indium monotelluride-II, Sn at the In position, 1 in 16 / MS-B86bl (remark: doubtful: it includes the strain energy of another functional's geometry) / substitution energy: 0.15 eV
AuFeGa2Rh4 (P4/mmm, No. 123), neutral Au vacancy, 32-atom cell / r2SCAN (remark: doubtful: it relaxed to a cell whose proportions differ from the given one's by over 8%) / density of states within about 0.4 eV of the Fermi level: 0.468 states/eV per atom / spin polarisation near the Fermi level: -26.76 % / net spin moment of the cell: 20.81 μB / largest spin moment on one atom: 3.461 μB
AgBaLaS3 (C2/m, No. 12), neutral Ba antisite on the La site, 36-atom cell, from the pure elements / PBEsol / formation energy: 1.97 eV
FeNb3 (P4/mmm, No. 123) / PBEsol / lattice constant a: 4.432 Å / lattice constant c: 3.164 Å / density: 8.938 g/cm³ / mean distance to the nearest neighbour: 2.723 Å / mean distance from Nb to its 8 nearest neighbours: 2.723 Å
Ni2PtRh21 (Immm, No. 71) / r2SCAN / mean distance from Ni to its 12 nearest neighbours: 2.665 Å
AuRh2Y4, (10-11)-oriented slab, about 12 Å thick (on the ordered crystal's own axes), with Lu for the outermost Y / PBEsol / mean distance to the nearest neighbour: 2.795 Å / height between the outermost atoms: 11.10 Å / distance from a replaced site to the nearest atom of the rest of the film: 2.710 Å
Al5Ni3PtRu (P4mm, No. 99), (110) facet, 6.3 Å film / r2SCAN / mean distance to the nearest neighbour: 2.478 Å / distance between the film's outermost nuclei: 4.446 Å / shortest distance between two atoms: 2.359 Å
Ba2CuWO6 (I4/mmm), N substituting for O (5-fold site), 1 in 24 / HSE06 (remark: doubtful: the moment doesn't fit the electron count, so bands are partly filled on this k-mesh) / calculated widest gap near the Fermi level: 1.996 eV / calculated gap between filled and empty levels: 0.000 eV / net spin moment of the cell: 4.5 μB / largest spin moment on one atom: 0.837 μB
Ga2Ge2O7 (P21/c, No. 14), In at the Ge position, 1 in 8 / HSE06 / calculated widest gap near the Fermi level: 2.365 eV / calculated gap between filled and empty levels: 2.365 eV / net spin moment of the cell: 1 μB / largest spin moment on one atom: 0.800 μB
Hf3Ni2Ti2Zr (I4mm, No. 107) / r2SCAN / volume: 17.7 Å³/atom
Rh4Sn5 (Fmmm, No. 69) / r2SCAN / density of states within about 0.4 eV of the Fermi level: 0.384 states/eV per atom
Ni2SbSn (Pbcm, No. 57) / r2SCAN+rVV10 (remark: doubtful: it includes the strain energy of another functional's geometry) / formation energy: -0.27 eV/atom
C2GaMn4Zn (P-6m2, No. 187), (11-20) facet, 5.7 Å film / r2SCAN / net magnetic moment: 1.44 μB/atom
nickel germanide (P4/nmm, No. 129), Pt at the Ni position, 1 in 16 / r2SCAN+rVV10 (remark: doubtful: it includes the strain energy of another functional's geometry) / substitution energy: -0.21 eV
C4GaHf8In3 (Imm2, No. 44) / PET-OMat-S (machine-learned potential) / bulk modulus: 130 GPa
SnGeSSe3 (P21/m), Cl substituting for S, 1 in 4 / rVV10 / calculated gap between filled and empty levels: 0.000 eV
cubic cesium silver bismuth bromide, Mg at the Bi position, 1 in 4 / r2SCAN / lattice constant a: 11.21 Å / mean distance from the doped site to its 6 nearest neighbours: 2.715 Å / change in volume per atom: -3.552 %
CoNi2 (P-3m1, No. 164) / PET-OMat-S (machine-learned potential) / bulk modulus: 194 GPa
AgGaTe3Zn (Cm, No. 8), (010) facet, 10.8 Å film / HSE06 / surface energy: 0.22 J/m2
S8SnTi2Zr (P2/m, No. 10), Nb at the Sn position, 1 in 4 / r2SCAN+D3(BJ) / calculated gap between filled and empty levels: 0.000 eV / calculated widest gap near the Fermi level: 0.217 eV
Rh3In (I4/mmm), (100) surface, 5.9 Å film / rev-vdW-DF2 / work function: 5.06 eV
AsRhSr (P213, No. 198), (001) facet, 6.5 Å film / r2SCAN / mean distance to the nearest neighbour: 2.524 Å / distance between the film's outermost nuclei: 4.976 Å / shortest distance between two atoms: 2.332 Å
GePd2Si3Ti4 (Amm2, No. 38) / PET-OMAD-S (machine-learned potential) / bulk modulus: 149 GPa
Sr4Pt3P (Pmm2), La substituting for Sr (next to 4 P and 3 Pt), 1 in 16 / r2SCAN / density of states within about 0.4 eV of the Fermi level: 0.329 states/eV per atom
Rb8SSeTe2 (P2/m, No. 10) / PBEsol (remark: doubtful) / hole mass (harmonic mean over directions): 2.390 m_e
cadmium sulfide (R3m, No. 160), (11-20) facet, 6.2 Å film / TASK / electron affinity: 2.89 eV; vs lab value: CdS (P63mc): electron affinity 4.8 eV (single crystal, photoemission)
Cl2I4Rb2Zr (C2/m, No. 12) / r2SCAN / calculated smallest direct gap: 2.313 eV
RuNiSi (Pnma) / MACE-MPA-0 (machine-learned potential) / volume: 11.9 Å³/atom
Cr2Hf3Si4Ti (Amm2, No. 38) / SevenNet-0 (machine-learned potential) / volume: 15.7 Å³/atom
AlNTi2 (R3m, No. 160) / LDA / density of states within about 0.4 eV of the Fermi level: 0.458 states/eV per atom
Ge6Y5 (Cmmm, No. 65) / TM / density of states within about 0.4 eV of the Fermi level: 0.442 states/eV per atom
AtOTl3 (P63/mmc, No. 194), neutral interstitial H atom, 30-atom cell / SOGGA11 / net spin moment of the cell: 1 μB